When cassiterite (O2Sn) (+3% [001] uniaxial strain) is calculated with LDA, the calculated VBM–CBM gap is 0.67 eV. Experiment gives unstrained O2Sn (rutile, P42/mnm) a band gap of 3.59 eV (direct forbidden).
We ran LDA on As5Ga2In3 [Cm] and found that its calculated VBM–CBM gap is 0.00 eV.
We ran PBEsol on PtRuS4 [Cmmm] (using the RuSnS4 cell parameters) and found that its calculated VBM–CBM gap is 0.00 eV.
When Ge3Ru4Sn [R3] (biaxially strained by +2.4% in the (0001) plane, cell otherwise fixed) is calculated with vdW-DF-cx, the calculated VBM–CBM gap is 0.00 eV.
We ran PBE on GeO6Si2 [C2] and found that its calculated VBM–CBM gap is 4.80 eV.
When Hf2SSe3 [P3m1] (biaxially strained by -1.5% in the (0001) plane, cell otherwise fixed) is calculated with B3LYP, the calculated VBM–CBM gap is 1.17 eV. Experimentally, unstrained Hf2SSe3 (alloy, P-3m1) has a band gap of 1.35 eV (300 K, optical absorption edge).
We ran HSE06 on LiCrS2 [C2/m] (+1.6% biaxial strain in the (001) plane, other dimensions held) and found that its calculated VBM–CBM gap is 2.16 eV.
We ran HSE06@PBE on Bi2MoO6 [Cmce] and found that its calculated VBM–CBM gap is 1.02 eV. In experiments on Bi2MoO6 (Pca21), the optical gap is 2.77 eV (indirect-gap Tauc analysis, UV-Vis DRS Tauc plot).
We ran GW (G₀W₀@PBE) on O3W [Pm-3m] (-3% [110] uniaxial strain) and found that its calculated VBM–CBM gap is 0.97 eV. Measurements on unstrained O3W (P21/c) find a band gap of 2.6 eV.
We ran PBEsol on MgCu2-type V2Zr (+0.5% equibiaxial strain in (110)) and found that its calculated VBM–CBM gap is 0.00 eV. As measured, unstrained V2Zr (Fd-3m) has a band gap of 0 eV (a metal, no gap).
We ran r2SCAN+D3(BJ) on MoS8Ta2W [Pmm2] (-3% equibiaxial strain in (010)) and found that its calculated VBM–CBM gap is 0.00 eV.
When thortveitite-type Cd2O7V2 is calculated with GW (G₀W₀@PBE), the calculated VBM–CBM gap is 4.32 eV.